crystal & space group & lab value & method & result \\
\hline
ZnGa2GeN4 & I-4, No. 82 & ZnGa2GeN4 (alloy, P63mc): band gap = 3.02 eV & HSE06 & calculated lowest direct bandgap 2.87 eV; calculated E_g (with SOC) 2.87 eV \\
InGe2As & Pmm2, No. 25 & - & HSE06 & calculated lowest direct bandgap 0.32 eV \\
CsYMnS3 & Cmcm & - & HSE06 & calculated lowest direct bandgap 3.17 eV \\
Cu2ZnSnSe4 & I-42m & density = 5.67 g/cm³ (stannite, 298 K); Cu2ZnSnSe4 (tetragonal (kesterite or stannite), I-4): band gap = 0.95 eV (300 K, spectroscopic ellipsometry) & HSE06 & calculated lowest direct bandgap 0.69 eV; crystallographic density D_x 5.55 g/cm³; decomposition energy (negative if stable) -9 meV atom⁻¹ \\